Simulation summary

La5PS4 (space group I4/mmm) was studied in r2SCAN+rVV10, where its plasma frequency equals 4.84 eV, its rms Fermi velocity equals 7.08 ×10⁵ m/s, its resistivity times mean free path equals 15.4 ×10⁻¹⁶ Ω m², its lowest plasma frequency equals 4.41 eV, its highest plasma frequency equals 5.04 eV and its resistivity times mean free path along best axis equals 14.1 ×10⁻¹⁶ Ω m².
WFeNi2 (space group I-4m2) was studied in r²SCAN, where its reflectance (450 nm) equals 60 %, its reflectance (550 nm) equals 60 %, its reflectance (633 nm) equals 55 % and its reflectance (650 nm) equals 55 %.
Within r2SCAN+rVV10, K2ZrS4 (space group Pbca) is found to have an energy above hull of 0.0 meV/atom, a cohesive energy of 4.39 eV/atom and a density of 2.74 g/cm³.
Within r²SCAN, VCrMnAl (space group F-43m) is found to have a log moment slope with log volume of 1.73 and a hydrostatic bulk modulus of 131 GPa.
Fe4Ni (space group Fmmm) was studied in r²SCAN, where its states at the Fermi level per eV per atom of its element (Fe 3d) equals 0.63 and its states at the Fermi level per eV per atom of its element (Ni 3d) equals 0.82.
La3Cu2Sn4 (space group C2/m) was studied in r²SCAN, where its electrons per atom (filled shells, La 5d) equals 2.1, its band centre from the Fermi level (filled shells, La 5d) equals -2.01 eV, its electrons per atom (filled shells, La 4f) equals 0.1, its band centre from the Fermi level (filled shells, La 4f) equals -1.63 eV, its electrons per atom (filled shells, Cu 3d) equals 9.7 and its band centre from the Fermi level (filled shells, Cu 3d) equals -3.20 eV.
PdAgZn14 (space group P4/mmm) was studied in r²SCAN, where its states at the Fermi level per eV per atom of its element (Pd 4d) equals 0.19, its states at the Fermi level per eV per atom of its element (Ag 4d) equals 0.066 and its states at the Fermi level per eV per atom of its element (Zn 3d) equals 0.008.
FeGaCl6 (space group Cm) was studied in r2SCAN+U+rVV10, where its band centre from the valence band top (filled shells, Cl 3p) equals -1.44 eV.
Ba2CmSbO6 (space group R-3) was studied in r2SCAN shifted to the HSE06 gap, where its refractive index at long wavelengths equals 1.97, its electronic permittivity equals 3.88, its refractive index at 589 nm equals 2.00, its birefringence at long wavelengths equals 0.011, its birefringence at 589 nm equals 0.012 and its Abbe number equals 40.
Within r2SCAN+rVV10, Gd2(C3H2O6)3·6H2O (space group R32) is found to have an electron mass (in the ab plane) of 13 m_e.
Bi2OS2 (space group Ibam) was studied in HSE, where its computed least direct gap equals 2.26 eV, its computed band gap with spin-orbit coupling equals 1.39 eV and its computed least direct gap with spin-orbit coupling equals 1.63 eV. In the lab, Bi2OS2 (P4/nmm) shows an optical gap of 0.99 eV (from a Tauc plot that assumes a direct transition, at an unstated temperature, by diffuse reflectance, on a powder).
NH4Li2Be2F7 (space group Pnma) was studied in r2SCAN shifted to the HSE06 gap, where its onset of direct absorption at 1 per μm equals 9.81 eV, its computed onset above band gap equals 0.20 eV, its onset of direct absorption at 10 per μm equals 10.36 eV, its direct absorption at 589 nm equals 0.00 per μm and its efficiency of an ideal solar cell 0.5 μm thick by direct absorption equals 0.0 %.
HfPt2Cu (space group Pmmn) was studied in r²SCAN, where its interband ε2 (3 eV) equals 16 and its interband ε2 (5 eV) equals 11.
Sr2SnS3 (space group C2/c) was studied in HSE, where its computed band gap equals 2.6 eV.
Within r2SCAN+rVV10, C8H12N2O3 (space group P2_1) is found to have a formation energy of -0.3 eV/atom.
Within r2SCAN+rVV10, Cu2ZrSe3 (space group P2_1/m) is found to have a gap slope with pressure of -49.3 meV/GPa, a computed gap slope with log volume of 1.27 eV, a computed least direct gap slope with log volume of 0.85 eV and a hydrostatic bulk modulus of 25.8 GPa.
Within r²SCAN, Ni4Zn3Ge (space group I4/mmm) (remark: metallic, and in good metals electrons carry most of the heat) is found to have a bulk over shear modulus of 3.85, a longitudinal sound speed of 5.08 km/s, a transverse sound speed of 2.23 km/s, a mean sound speed of 2.52 km/s, a Debye temperature of 330 K and a minimum lattice thermal conductivity of 1.0 W/(m K).
La5InSe8 (space group I-4) was studied in r2SCAN+rVV10, where its bulk over shear modulus equals 2.08, its longitudinal sound speed equals 4.02 km/s, its transverse sound speed equals 2.18 km/s, its mean sound speed equals 2.43 km/s, its Debye temperature equals 241 K and its minimum lattice thermal conductivity equals 0.52 W/(m K).
Within r²SCAN, AgPF6 (space group R-3) is found to have an electrons per atom (filled shells, Ag 4d) of 10, a band centre from the valence band top (filled shells, Ag 4d) of -0.37 eV, an electrons per atom (filled shells, P 3p) of 0.8, a band centre from the valence band top (filled shells, P 3p) of -7.62 eV, an electrons per atom (filled shells, F 2p) of 5.6 and a band centre from the valence band top (filled shells, F 2p) of -4.51 eV.
Within HSE, Dy2Cu(SO4)2(TeO3)2 (space group P-1) (remark: 4f levels left out) is found to have a computed least direct gap of 4.36 eV and a computed band gap with spin-orbit coupling of 4.33 eV.
Rb2NaCu2Cl6 (space group C2/m) was studied in r2SCAN+U+rVV10, where its volume equals 27 Å³/atom.
calcium sulphite (space group P2_1/m) was studied in r²SCAN, where its quadrupole coupling size (S) equals 34.9 MHz and its highest NQR line (S) equals 17.4 MHz.
Ba3CaPt8 (space group R3m) was studied in r²SCAN, where its states at the Fermi level equals 0.54 per eV per atom.
Sc2MgBi (space group P4/mmm) was studied in r²SCAN, where its mean Bader charge (Sc) equals 1.04 e, its mean Bader charge (Mg) equals -0.14 e and its mean Bader charge (Bi) equals -1.94 e.
Within r²SCAN, HfZrFeIr (space group F-43m) is found to have a colour CIELAB (L*) of 75, a colour CIELAB (a*) of 1, a colour CIELAB (b*) of -2 and a colour CIELAB (C*) of 2.
SnTaTe2 (space group P-6m2) was studied in r2SCAN+rVV10, where its reflectance (450 nm) equals 39 %, its reflectance (550 nm) equals 42 %, its reflectance (633 nm) equals 47 % and its reflectance (650 nm) equals 48 %.
Within r2SCAN+rVV10, Ba7SrPd3 (space group Cm) is found to have an electrons outside the atoms per formula unit of 0.20.
Within r²SCAN, YHfGe4 (space group Amm2) is found to have a plasma frequency of 4.14 eV, a rms Fermi velocity of 7.24 ×10⁵ m/s, a resistivity times mean free path of 22.5 ×10⁻¹⁶ Ω m², a lowest plasma frequency of 2.30 eV, a highest plasma frequency of 4.93 eV and a resistivity times mean free path along best axis of 15.7 ×10⁻¹⁶ Ω m².
Rb2MoF7 (space group Pmn2_1) was studied in r2SCAN+U, where its energy above hull equals 0.0 meV/atom and its density equals 3.66 g/cm³.
SrIrO3 (space group C2/c) was studied in r²SCAN, where its density equals 8.86 g/cm³.
ScMn2SiC (space group Cmcm) was studied in r²SCAN, where its elastic constant (C11) equals 218 GPa, its elastic constant (C12) equals 125 GPa, its elastic constant (C13) equals 98.9 GPa, its elastic constant (C22) equals 260 GPa, its elastic constant (C23) equals 83.7 GPa and its elastic constant (C33) equals 312 GPa.
Within r2SCAN shifted to the HSE06 gap, CaMgBe2H8 (space group P-3) is found to have an onset of direct absorption at 1 per μm of 5.52 eV, a computed onset above band gap of 0.33 eV, an onset of direct absorption at 10 per μm of 5.58 eV, a direct absorption at 589 nm of 0.00 per μm and an efficiency of an ideal solar cell 0.5 μm thick by direct absorption of 0.0 %.